Mg2TeSe (I-42d)
functional: HSE06 hybrid DFT
calculated direct gap Eg^dir: 3.27 eV

Zn35CrO36 (P3m1)
functional: HSE06 hybrid DFT
calculated electronic band gap: 0.00 eV

HgCd4Te5 (R3m)
functional: r2SCAN meta-GGA
ΔEf: -0.49 eV atom⁻¹

La2GdO3 (P-3m1)
functional: r2SCAN meta-GGA
ρ_calc: 8.25 g cm⁻³
E_hull (compound itself excluded from the hull): 41 meV per atom
E_coh: 6.44 eV atom⁻¹
total DOS at the Fermi energy: 0.48 per eV per atom

Mg2ZnSeS2 (Cmc21), (110) surface, against: ZnSe
functional: r2SCAN+rVV10
semi-local DFT ionization potential (IP): 6.64 eV
electron affinity (semilocal DFT): 3.26 eV

BaAu2SiSe4 (I222)
functional: r2SCANh
total magnetic moment per atom: 0.00 μ_B/atom

(0001)-oriented Hf2Rh3Cd surface (P-3m1), slab: large
functional: r2SCAN meta-GGA
energy of adsorption of H2O (r²SCAN meta-GGA): -0.73 eV
energy of adsorption of NH3 (r²SCAN meta-GGA): -0.98 eV
r2SCAN adsorption energy difference (H2O minus NH3): 0.246 eV

PbSc2S4 (Pnma)
functional: r2SCAN+rVV10
average volume per atom: 21.4 Å^3/atom
experiment: volume 21.40 Å³/atom (diffraction)

PtCr7N16 (Amm2)
functional: HSE06 hybrid DFT
calculated electronic band gap: 0.00 eV

GdNi3 (R-3m)
functional: r2SCAN meta-GGA
highest magnetic moment on any atom: 7.14 μ_B
saturation magnetisation μ_0M_s: 1.34 T
unsigned degree of spin polarisation at EF: 37 %
experiment: saturation moment per atom 1.655 μB (polycrystal, 2 K, SQUID hysteresis loops)

Sr2MgAg2 (C2/c)
functional: revTPSS
ρ_calc: 4.78 g cm⁻³
total DOS at the Fermi energy: 0.59 per eV per atom

HgAu2SnSeS3 (Cm)
functional: HSE06 with spin-orbit coupling where it matters, averaged at 300 K, over all directions
HSE06 mean hole effective mass mh*: 0.67 m0

Rb24Pb7GeF48 (P1)
functional: r2SCAN meta-GGA
average volume per atom: 20.2 Å^3/atom

Bi7ScTi16O44 (P1)
functional: r2SCANh
average volume per atom: 12.1 Å^3/atom

La3PtSn (Pnma)
functional: r2SCAN+rVV10
ΔEf: -0.90 eV atom⁻¹

Sr2Hf7O16 (R-3)
functional: r2SCAN meta-GGA
ρ_calc: 8.92 g cm⁻³
E_hull (compound itself excluded from the hull): 4 meV per atom
E_coh: 7.48 eV atom⁻¹

FeTi2O5 (Cmcm), (011) surface, on: anion
functional: r2SCAN+U
adsorption energy of atomic hydrogen on a surface anion: 0.28 eV

Tb2Ti2O5S2 (I4/mmm)
functional: HSE06 hybrid DFT
remark: 4f levels left out
calculated direct gap Eg^dir: 1.91 eV
calculated band gap in the presence of spin-orbit coupling: 1.84 eV

(0 0 1)-oriented potassium tellurate surface (I4/mmm)
functional: r2SCAN meta-GGA
surface energy per unit area: 0.21 J/m2

NaPd3B (P6/mmm)
functional: r2SCAN meta-GGA
average volume per atom: 14.7 Å^3/atom

Sm8Pd7InSb16 (I-4m2)
functional: DFT (PBEsol)
remark: 4f moments left out
total magnetic moment per atom: 0.00 μ_B/atom

Ag8In8PTe7Se8 (C2)
functional: HSEsol
calculated electronic band gap: 0.00 eV

Ba2(O2)F2 (C2/m)
functional: HSE06 hybrid DFT
calculated electronic band gap: 4.95 eV

La2Ni (C2/m)
functional: r2SCAN meta-GGA
remark: the magnetic order is undecided
highest magnetic moment on any atom: 0.08 μ_B
saturation magnetisation μ_0M_s: 0.06 T
unsigned degree of spin polarisation at EF: 1 %

AgMg2GaS4 (I-42m)
functional: HSE06 hybrid DFT
calculated electronic band gap: 3.31 eV

Sr23PtNb4O32 (Cm)
functional: r2SCAN meta-GGA
bulk modulus B0: 88 GPa

MgPdIn3 (I4mm)
functional: r2SCAN+rVV10
total magnetic moment per atom: 0.00 μ_B/atom

(10-11)-oriented strontium digallide surface (P6/mmm)
functional: r2SCAN meta-GGA
surface energy per unit area: 0.83 J/m2

Na15Ba12PtAs16 (Cm)
functional: r2SCAN+rVV10
ρ_calc: 4.67 g cm⁻³
E_hull (compound itself excluded from the hull): 28 meV per atom
E_coh: 3.21 eV atom⁻¹
total DOS at the Fermi energy: 0.18 per eV per atom

Ag7BiCr8Zr8S32 (Fmm2)
functional: HSE06 hybrid DFT
calculated electronic band gap: 0.00 eV

YMg4Ga2 (P42/mnm)
functional: r2SCAN meta-GGA
total magnetic moment per atom: 0.00 μ_B/atom

Li3ScO3 (R-3)
functional: r2SCAN+rVV10
ΔEf: -2.70 eV atom⁻¹